Calculated properties

MS2 run on LaFeCN [P4/nmm] (remark: doubtful: it includes the strain energy of another functional's geometry) finished: formation energy = -0.5 eV per atom
r2SCAN meta-GGA run on hexagonal GaCoU [P6̄2m], (0001) in-plane biaxial strain of +2.4%, no out-of-plane cell relaxation (remark: doubtful) finished: net magnetic moment = 0.5 μB per atom [lab value: unstrained GaCoU (P-62m): saturation moment per atom = 0.1867 μB (1.8 K, spontaneous magnetisation along c)]
MACE-MPA-0 (machine-learned potential) run on rhombohedral LuNaTe₂ [R3̄m] finished: volume = 31 Å³ per atom
CHGNet 0.3.0 (machine-learned potential) run on monoclinic Ir₇CoRu₄ [C2], uniaxially strained by -3.6% along [010] finished: volume = 14 Å³ per atom
SevenNet-0 (machine-learned potential) run on orthorhombic CaB₄O₇ (calcium tetraborate) [Cmcm], biaxial ε∥ = +2.4%, (001) plane finished: volume = 9 Å³ per atom
MS0 run on monoclinic C₂H₆Hg₂O₆S₂ [C2/c], P = 6 GPa finished: computed smallest direct gap = 3.189 eV
GLLB-SC run on rhombohedral ScGe₃O₆H₃ [R3m], P = 6 GPa finished: hole mass (harmonic mean over directions) = 2.929 m_e
r2SCAN+rVV10 run on triclinic C₇H₅Br₂NO₂ [P1̄], uniaxially strained by -2% along [001] (remark: doubtful) finished: mean electron effective mass = 5.39 electron masses
EV93 run on monoclinic Al₄CaBaO₈ [Pm] finished: computed band gap = 4.8 eV
HSE06@PBE run on monoclinic GaTe [C2/m] finished: computed smallest direct gap = 1.562 eV [lab value: band gap = 1.8 eV (0 K)]
LAK run on hexagonal MoHf₄N₃ [P6₃/mmc] (remark: doubtful: it includes the strain energy of another functional's geometry) finished: formation energy = -1.3 eV per atom
r2SCAN meta-GGA run on orthorhombic Cu₃Pt₂Ir [Pmmm] finished: density of states within about 0.2 eV of the Fermi level = 0.694 states/eV per atom, shear modulus (Hill average) = 70.52 GPa, Young's modulus (Hill average) = 191.7 GPa, Poisson's ratio (Hill average) = 0.359, longitudinal speed of sound in a polycrystal = 4.486 km/s, transverse speed of sound in a polycrystal = 2.101 km/s
BEEF-vdW run on Ta3Ge [I-4], -1.5% biaxial strain in the (001) plane finished: computed band gap = 0.0 eV [lab value: unstrained Ta3Ge (phase not stated): band gap = 0 eV (a metal, no gap)]
GGA-PBEsol run on rhombohedral Cr₆Zr₇ [R3̄m] finished: formation energy = 0.1 eV per atom
HSE06 hybrid DFT run on orthorhombic GaScO₃ [Pmn2₁] finished: density = 4.680 g/cm³, mean distance to the nearest neighbour = 1.945 Å, lattice constant a = 2.893 Å, lattice constant b = 5.622 Å, lattice constant c = 14.20 Å, mean distance from the Ga site to its first shell of neighbours = 2.277 Å
HSE06 hybrid DFT run on rhombohedral Mg₇S₃Te₄ [R3m] finished: computed band gap = 2.3 eV
GGA-PBEsol run on rhombohedral Al₄CuAg₂ [R3m], biaxial ε∥ = -3%, (0001) plane finished: density of states within about 0.2 eV of the Fermi level = 0.287 states/eV per atom, mean in-plane stress, positive in tension = -5.450 GPa
r2SCAN meta-GGA run on triclinic AuAg₃Sb₄Te₄ [P1], P1 ordered phase finished: computed band gap = 0.0 eV
DFT-LDA run on hexagonal AlVO₃ [P6₃/mmc], up-up-down-down antiferromagnetic order finished: largest spin moment on one atom = 1.814 μB, energy relative to the parallel start = -0.347 meV per V atom
r2SCAN meta-GGA run on cubic AlMn₄Ti [F4̄3m] finished: density of states within about 0.2 eV of the Fermi level = 1.207 states/eV per atom
r2SCAN meta-GGA run on trigonal Sn₃Ge₂Si₇ [P3m1] finished: hole mass (harmonic mean over directions) = 0.133 m_e
optB88-vdW run on orthorhombic NiTa₂TiSi₄ [Pmm2], P = 3 GPa finished: density of states within about 0.2 eV of the Fermi level = 0.667 states/eV per atom
GGA-PBEsol run on orthorhombic CuSbS [Pmn2₁] finished: volume = 19 Å³ per atom
r2SCAN+rVV10 run on rhombohedral Sn₆CuPd [R3̄], with the lattice vectors of PdAuSn₆ finished: computed band gap = 0.0 eV
rev-vdW-DF2 run on rhombohedral Pt (platinum) [R3̄m] finished: volume = 16 Å³ per atom [lab value: Pt (Fm-3m): volume = 15.09 Å³/atom (diffraction)]
SOGGA run on orthorhombic AgCu₃Ni₆Ca₂ [Imm2], uniaxially strained by +1.5% along [001] finished: density of states within about 0.4 eV of the Fermi level = 1.012 states/eV per atom, energy relative to the unstrained cell = 1.462 meV/atom, uniaxial stress, positive in tension = 2.240 GPa
r2SCAN+rVV10 run on cubic double perovskite strontium aluminum niobate, biaxial ε∥ = +1.5%, (111) plane finished: volume = 12 Å³ per atom
r2SCAN meta-GGA run on orthorhombic AgC₂N₃ (silver dicyanamide) [Pnma], biaxial ε∥ = +1.2%, (100) plane finished: longest distance from N to its first shell of neighbours = 1.287 Å, strain normal to the (100) plane = -0.547 %
r2SCAN meta-GGA run on CsBrF6 [R-3m], on the lattice of CsClF6 finished: onset of strong absorption (10 per μm) = 4.138 eV, reflectance at 589 nm = 8.625 %, refractive index at 589 nm = 1.832, extinction coefficient at 589 nm = 0.000, refractive index at 193 nm = 1.438, extinction coefficient at 193 nm = 0.407
r2SCAN meta-GGA run on orthorhombic VMgO₃ [Cmcm] finished: mean electron effective mass = 2.34 electron masses
rVV10 run on triclinic C₅₀H₄₈N₆O₂ [P1̄] finished: lattice constant a = 9.765 Å, lattice constant b = 10.11 Å, lattice constant c = 11.51 Å, density = 1.278 g/cm³, mean distance to the nearest neighbour = 1.141 Å [lab value: a = 10.006, b = 10.014, c = 11.649 Å (100 K, X-ray diffraction, on the paper's own axes)]
MACE-MPA-0 (machine-learned potential) run on PdGeSi [P4/nmm] finished: volume = 17 Å³ per atom